{"compound": "211 MAX phase vanadium aluminum carbide", "system": "molybdenum-for-vanadium substitution (Mo(V)), site fraction 1/16", "method": "r2SCAN meta-GGA", "unit-cell edge length a [angstrom]": 2.895, "lattice parameter c [angstrom]": 13.14, "doped-site bond distance d_avg, averaged over the 3 nearest neighbours [angstrom]": 2.090, "volume change per atom [%]": 0.873}
{"compound": "InI", "space_group": "Cmcm", "method": "GGA-PBEsol", "E_form [eV atom⁻¹]": -0.6, "experiment": "formation enthalpy -27.8 kcal/mol, or -0.603 eV/atom (298 K)"}
{"compound": "Ta3CoS6", "space_group": "No. 182", "method": "LAK", "remark": "doubtful: it includes the strain energy of another functional's geometry", "E_form [eV atom⁻¹]": -1.0}
{"compound": "AgNa5K2Se4", "space_group": "No. 8", "method": "SevenNet-0 (machine-learned potential)", "polycrystalline shear modulus in the Voigt-Reuss-Hill approximation [GPa]": 11.62, "isotropic Young's modulus in the Voigt–Reuss–Hill (VRH) scheme [GPa]": 29.56, "highest zone-center phonon frequency of the computed cell [cm⁻¹]": 198.5}
{"compound": "PtMo3SSe4Te3", "space_group": "No. 6", "method": "MACE-MPA-0 (machine-learned potential)", "remark": "doubtful: it includes the strain energy of another functional's geometry", "E_form [eV atom⁻¹]": -0.4}
{"compound": "GeSi2C2Sn", "space_group": "No. 119", "method": "PET-MAD-S 1.6 (machine-learned potential)", "V/N [Å³/atom]": 15}
{"compound": "Ag2BrI", "space_group": "No. 160", "system": "(11-20) surface, film thickness 8.9 Å", "method": "RPBE+D3", "remark": "doubtful: it includes the strain energy of another functional's geometry", "surface energy [J/m²]": 0.2}
{"compound": "Ag6AlSn", "space_group": "Pmm2", "system": "neutral Ag vacancy (site 3 of 4), 32-atom cell", "method": "GGA-PBE", "electronic DOS in a window of about ±0.4 eV centered on the Fermi energy [states/eV per atom]": 0.307}
{"compound": "Ga4P2AsSb", "space_group": "No. 156", "system": "silicon-for-antimony substitution (Si(Sb)), site fraction 1/4", "method": "GGA-PBE", "remark": "doubtful: the moment doesn't fit the electron count, so bands are partly filled on this k-mesh", "net spin magnetic moment per cell [μB]": 0.554, "maximum site-projected spin moment [μB]": 0.051}
{"compound": "cubic perovskite strontium stannate", "method": "GGA-PBE", "unit-cell edge length a [angstrom]": 4.112, "theoretical density [g/cm3]": 6.074, "average nearest-neighbour interatomic distance [angstrom]": 2.226, "average distance between Sn and its 6 nearest neighbours [angstrom]": 2.056, "experiment": "SrSnO3 (orthorhombic, Pnma): density 6.56 g/cm³ (powder, X-ray density)"}
{"compound": "Mo4Nb3", "space_group": "No. 12", "system": "(001) surface, film thickness 21.3 Å", "method": "DFT-LDA", "remark": "doubtful: it includes the strain energy of another functional's geometry", "surface energy [J/m²]": 3.5}
{"compound": "In3PAsSb", "space_group": "No. 44", "system": "(010) surface, film thickness 4.4 Å", "method": "GGA-PBE", "conduction band minimum below the vacuum level [eV]": 3.8}
{"compound": "PtLi2Sb", "space_group": "No. 216", "system": "(110) surface, film thickness 4.5 Å", "method": "GGA-PBE", "surface energy [J/m²]": 0.6}
{"compound": "WSiC2", "space_group": "No. 186", "system": "(11-20) surface, film thickness 7.8 Å", "method": "r2SCAN meta-GGA", "electronic DOS in a window of about ±0.2 eV centered on the Fermi energy [states/eV per atom]": 0.257}
{"compound": "CaRuO3", "space_group": "Pnma", "system": "(100) surface, 11.1 Å film", "method": "r2SCAN meta-GGA", "calculated band gap [eV]": 0.0, "experiment": "bulk CaRuO3 (Pnma): band gap 0 eV (a metal, no gap)"}
{"compound": "MoWO6", "space_group": "No. 6", "system": "2D sheet, 2-layer slab", "method": "DFT-LDA", "remark": "doubtful", "ionisation energy [eV]": 9.1}
{"compound": "Ti2HfN3", "space_group": "No. 139", "system": "zirconium-for-hafnium substitution (Zr(Hf)), site fraction 1/5", "method": "r2SCAN meta-GGA", "electronic DOS in a window of about ±0.4 eV centered on the Fermi energy [states/eV per atom]": 0.382}
{"compound": "CoNiB", "space_group": "Fmmm", "method": "GGA-PBE", "unit-cell edge length a [angstrom]": 4.209, "cell parameter along the b axis [angstrom]": 7.006, "lattice parameter c [angstrom]": 7.070, "theoretical density [g/cm3]": 8.183, "average nearest-neighbour interatomic distance [angstrom]": 2.122, "shortest interatomic distance [angstrom]": 2.105}
{"compound": "indium", "space_group": "No. 194", "system": "(0001) surface, film thickness 19.4 Å", "method": "GGA-PBEsol", "electronic DOS in a window of about ±0.2 eV centered on the Fermi energy [states/eV per atom]": 0.534}
{"compound": "PdTiGe", "space_group": "No. 157", "method": "GGA-PBE", "electronic DOS in a window of about ±0.4 eV centered on the Fermi energy [states/eV per atom]": 0.663}
{"compound": "Nb4RuAlC2", "space_group": "P-3m1", "system": "B substituting for C (site 1 of 3), 8.33% B", "method": "r2SCAN meta-GGA", "unit-cell edge length a [angstrom]": 3.092, "lattice parameter c [angstrom]": 27.46, "doped-site bond distance d_avg, averaged over the 6 nearest neighbours [angstrom]": 2.224, "volume change per atom [%]": 0.298}
{"compound": "Sn2TiS6", "space_group": "No. 12", "system": "2D sheet, 1 ML", "method": "GLLB-SC", "average electron effective mass [m0]": 0.82}
{"compound": "manganese pyrovanadate", "space_group": "No. 12", "method": "GGA-PBEsol", "V/N [Å³/atom]": 12, "experiment": "volume 12.85 Å³/atom (diffraction)"}
{"compound": "PbGe3STe2Se", "space_group": "No. 6", "method": "GLLB-SC", "hole eff. mass (directional harmonic avg.) [m0]": 0.502}